Simulation summary

PBE run on GaAl4BN6 (Cm), pressurized to 9 GPa finished: computed minimum direct band gap = 3.709 eV
GW (G0W0 from PBEsol) run on YScTa2O8 (P2) finished: computed minimum direct band gap = 6.084 eV
GW (G0W0 from PBE) run on InGaN2 (P3m1) finished: computed minimum direct band gap = 0.526 eV; vs observed: In0.5Ga0.5N (alloy, wurtzite, P63mc): band gap = 1.75 eV (film, 295 K, optical absorption)
PBEsol run on InAlN2 (P3m1), biaxially strained by +1.5% in the (0001) plane finished: computed minimum direct band gap = 1.024 eV; vs observed: Al0.5In0.5N (alloy, wurtzite, P63mc): optical gap = 2.56 eV (film, sputtered on sapphire, degenerate n-type 10^20-10^21 cm-3, Burstein-Moss shifted)
HSE06@PBE run on Tl2ClI (Amm2), (001)-plane biaxial strain: -2.4%, cell clamped out of plane finished: computed minimum direct band gap = 2.207 eV
HSE06@PBE run on AlB7N8 (Pmm2), pressurized to 1 GPa finished: computed minimum direct band gap = 4.050 eV
GW (G0W0 from PBE) run on rutile GeO2 (P4_2/mnm), shear strain of +6.75% between the [100] and [001] directions finished: computed minimum direct band gap = 3.026 eV; vs observed: unstrained GeO2 (rutile, P42/mnm): band gap = 4.68 eV (10 K, optical absorption)
HSE06@PBE run on 2H-SiC, +1.2% strain applied along the [1-100] axis finished: computed minimum direct band gap = 4.970 eV; vs observed: unstrained SiC (3C, F-43m): smallest direct gap = 6.0 eV (298 K)
r²SCAN run on KBiTi2O6 (Pmm2) finished: computed minimum direct band gap = 3.479 eV; vs observed: K0.5Bi0.5TiO3 (alloy, P4mm): optical gap = 3.01 eV (ceramic, direct-gap Tauc plot, UV-visible Tauc plot)
r2SCAN+rVV10 run on GeSSe (P3m1) finished: computed minimum direct band gap = 1.063 eV
HSE06 run on BaCaZrTiO6 (F-43m), keeping the BaPbZrTiO6 lattice finished: computed minimum direct band gap = 3.855 eV
PBE run on Pb4GeSeTe4 (R3m), biaxially strained by -1.6% in the (0001) plane (remark: doubtful: the gap is so narrow that the bands may be crossed or inverted) finished: computed minimum direct band gap = 0.301 eV
PBEsol run on Sc2GaN3 (P3m1) finished: computed minimum direct band gap = 2.406 eV
PBE0@PBE run on Pt3TeS2Se3, 2D form finished: computed minimum direct band gap = 2.810 eV
HSE06 run on As4Se3S3, 2D form, uniaxially strained by -1% along a shortest lattice vector finished: computed minimum direct band gap = 3.057 eV
HSE06 run on CdSnO2 (Imma) finished: computed minimum direct band gap = 1.542 eV
GW (G0W0 from PBEsol) run on MoSeTe (R3m), biaxially strained by -2.4% in the (0001) plane finished: computed minimum direct band gap = 1.611 eV
HSE06@PBE run on Li2TaNbO6 (R-3), +1.5% strain applied along the [1-100] axis finished: computed minimum direct band gap = 4.795 eV
PBE run on CsCu2Br3 (Cmcm) finished: computed minimum direct band gap = 1.699 eV; vs observed: optical gap = 3.89 eV (powder, photoluminescence excitation peak at room temperature)
PBE run on GaAl2PAs2 (P3m1), +0.5% uniaxial strain along [0001] finished: computed minimum direct band gap = 1.195 eV
HSE06@PBE run on β-Si3N4 (P63/m) finished: computed minimum direct band gap = 5.955 eV; vs observed: Si3N4 (γ, spinel, Fd-3m): band gap = 5.05 eV (direct)
HSE06@PBE run on CuAu-ordered Ga2PAs (P-4m2), +2% biaxial strain in the (100) plane, other dimensions held finished: computed minimum direct band gap = 1.151 eV; vs observed: GaP0.5As0.5 (alloy, F-43m): smallest direct gap = 2.04 eV (polycrystal, 1e+17 carriers per cm³, 300 K, electroreflectance)
WC run on orthorhombic tridymite (SiO2) (C222_1) finished: computed minimum direct band gap = 5.752 eV; vs observed: SiO2 (P42/mnm): optical gap = 8.75 eV (single crystal, 290 K, optical absorption threshold)
HSE06 run on MgZnAsCl (P3m1), at 4.5 GPa finished: computed minimum direct band gap = 0.592 eV